How well do first-principles methods describe chkalovite Na2BeSi2O6?

Density
- calculated, r²SCAN: 2.71 g/cm³
- measured: 2.662 g/cm³ (chkalovite, measured specific gravity)

Volume
- calculated, r²SCAN: 11.54 Å³/atom
- measured: 11.67 Å³/atom (diffraction)